Simulation summary

2H-WS2 (space group P63/mmc), sheet, 2 layers
functional: r2SCAN+D3(BJ)
E_vac − E_CBM: 3.92 eV
measured: WS2 (R3m): electron affinity 3.62 eV (film, 1 layer, inverse photoemission with UPS)